compound; symmetry; case; functional; calculated band gap [eV]; experiment
beta-GaN; -; +1.5% biaxial strain in the (001) plane; GW (G0W0 from PBE); 2.41; unstrained GaN (zinc blende, F-43m): band gap 3.28 eV (direct)
orthorhombic PtCeSi2; Cmcm; +1% biaxial strain in the (100) plane; DFT (LDA); 0.00; unstrained PtCeSi2 (Cmcm): band gap 0 eV (a metal, no gap)
MgGeN2; R3m; -; GW (G0W0 from PBE); 1.34; MgGeN2 (Pna21): band gap 4.28 eV (film, optical transmittance)
monoclinic Ni4SiGe3; Cm; -0.8% uniaxial strain along [100]; optB88-vdW; 0.00; -
orthorhombic HgCuAgI4; P222; +2% biaxial strain in the (001) plane; HSEsol; 1.52; -
K2NiF4-type SnBa2O4; -; +1.5% biaxial strain in the (110) plane; DFT (LDA); 2.57; -
tetragonal ScMgSe2I; I-4m2; at 4.5 GPa; GLLB-SC; 3.67; -
B2 AlCo; -; on the lattice of CoFe; SCAN; 0.00; unstrained AlCo (Pm-3m): band gap 0 eV (metallic, no gap)